Ba₃Zn₂Sn₄ (space group C2/m, no. 12), (001)-plane biaxial strain: -1% by HSE → volume per atom 32 Å3/atom
tetragonal YNbO₄ (space group I4₁/a, no. 88), (001)-plane biaxial strain: -2% by r²SCAN → volume per atom 12 Å3/atom; vs measured: unstrained YNbO4 (C2/c): volume = 12.22 Å³/atom (diffraction)